First-principles data

Sc2VIr5B2 [P4/mbm] by DFT (PBE) -> largest on-site spin moment 0.490 Bohr magnetons
CoZnVO4 [P4122] by PBE+U -> largest on-site spin moment 2.710 Bohr magnetons
spinel ZnCrFeO₄ [Imma] by r2SCAN meta-GGA -> largest on-site spin moment 4.120 Bohr magnetons
Ge₂MoCrTe₆, 2D sheet by HSE06 hybrid DFT -> largest on-site spin moment 3.389 Bohr magnetons
Rb₃Mn₈O₁₇ (rubidium manganese oxide) [Cm] by r2SCAN meta-GGA -> largest on-site spin moment 3.110 Bohr magnetons
MgNiO₂ (magnesium nickel oxide) [R-3m] by LDA+U -> largest on-site spin moment 1.756 Bohr magnetons
ScSb₂CoO₆ [C2/c] by PBE+U -> largest on-site spin moment 3.060 Bohr magnetons
Li₅V₆O₁₂ (lithium vanadium oxide) [P-1] by PBE+U -> largest on-site spin moment 1.880 Bohr magnetons
Ba-Mn-Bi compound BaMn₂Bi₂ [I4/mmm], +1.2% biaxial strain in the (100) plane by DFT (PBEsol) -> largest on-site spin moment 3.724 Bohr magnetons, strain energy E_s 1.603 meV per atom, mean in-plane stress σ_∥ (positive = tensile) 0.892 GPa [experiment: BaMn2Bi2 (I4/mmm): ordered moment = 3.83 μB (for Mn, at 4 K, by neutron diffraction, on a single crystal)]
CaFeOS [Cmc2₁], at 2 GPa by DFT (PBE) -> largest on-site spin moment 2.949 Bohr magnetons
FeCrO₄ (iron chromium oxide), 2D sheet, +3% uniaxial strain in its plane, at right angles to a shortest lattice vector by HSE06 hybrid DFT -> largest on-site spin moment 2.107 Bohr magnetons
ZrCo₃B₃C [P6₃/m] by DFT (PBE) -> largest on-site spin moment 0.000 Bohr magnetons
V₃Co₃AsP [C2] by DFT (PBE) -> largest on-site spin moment 0.240 Bohr magnetons
CrVO₄-III, -1.5% uniaxial strain along [001], other dimensions held by DFT (PBE) -> largest on-site spin moment 2.293 Bohr magnetons, strain energy E_s 1.521 meV per atom, uniaxial stress (tension positive) -2.534 GPa [experiment: unstrained CrVO4 (Cmcm): ordered moment = 2.1 μB (for Cr, 4.2 K)]
Ca₂Ni₃O₅ (calcium nickel oxide) [Immm] by r2SCAN meta-GGA -> largest on-site spin moment 1.580 Bohr magnetons
EuReC₄ (europium rhenium carbide) [Pbam] by PBE+U -> largest on-site spin moment 6.730 Bohr magnetons